First-principles data

cubic Mg₃Cd (space group Pm3̄m, No. 221) by DFT-PBEsol → stiffness matrix element C44 23.28 GPa, Poisson's ratio from the Hill-averaged bulk and shear moduli 0.325, longitudinal wave velocity of the polycrystalline aggregate 4.274 km/s, shear sound speed (polycrystalline) 2.175 km/s, Debye temperature derived from elastic moduli 261.8 K [observed: Mg3Cd (P63/mmc): Debye temperature = 290 K]
fcc Rh by DFT (LDA) → stiffness matrix element C44 230.0 GPa, Poisson's ratio from the Hill-averaged bulk and shear moduli 0.257, longitudinal wave velocity of the polycrystalline aggregate 6.670 km/s, shear sound speed (polycrystalline) 3.814 km/s, Debye temperature derived from elastic moduli 532.9 K [observed: C44 = 184 GPa (fcc, 300 K), Poisson's ratio = 0.26 (fcc, 293 K), longitudinal speed of sound = 6190 m/s, or 6.19 km/s (fcc, 293 K), transverse speed of sound = 3.64 km/s, Debye temperature = 480 K (fcc)]
trigonal Cd₆S₂Se₃Te (space group P31m, No. 157) by MACE-MPA-0 (machine-learned potential) → stiffness matrix element C44 12.16 GPa
trigonal TaSiC₂ (space group P3m1, No. 156) by PET-MAD-S 1.6 (machine-learned potential) → stiffness matrix element C44 85.46 GPa, Poisson's ratio from the Hill-averaged bulk and shear moduli 0.271, longitudinal wave velocity of the polycrystalline aggregate 6.797 km/s, shear sound speed (polycrystalline) 3.812 km/s, Debye temperature derived from elastic moduli 548.5 K
ZrW3C2 (space group P63/mmc) by SevenNet-0 (machine-learned potential) → stiffness matrix element C44 54.92 GPa
tetragonal NbAs (space group I4₁md, No. 109) by DFT-PBEsol → stiffness matrix element C44 90.74 GPa, Poisson's ratio from the Hill-averaged bulk and shear moduli 0.275, longitudinal wave velocity of the polycrystalline aggregate 6.115 km/s, shear sound speed (polycrystalline) 3.406 km/s, Debye temperature derived from elastic moduli 437.5 K [observed: Debye temperature = 450 K (Weyl semimetal phase, single crystal, calorimetric, thermal relaxation calorimetry)]
tetragonal LaMg₄Si₃ (space group P4/mmm, No. 123) by PET-OMAD-S (machine-learned potential) → stiffness matrix element C44 31.82 GPa, Poisson's ratio from the Hill-averaged bulk and shear moduli 0.275, longitudinal wave velocity of the polycrystalline aggregate 5.682 km/s, shear sound speed (polycrystalline) 3.164 km/s, Debye temperature derived from elastic moduli 380.4 K
trigonal NaMgGa₂Ge₂ (space group P3m1, No. 156) by PET-OMat-S (machine-learned potential) → stiffness matrix element C44 28.14 GPa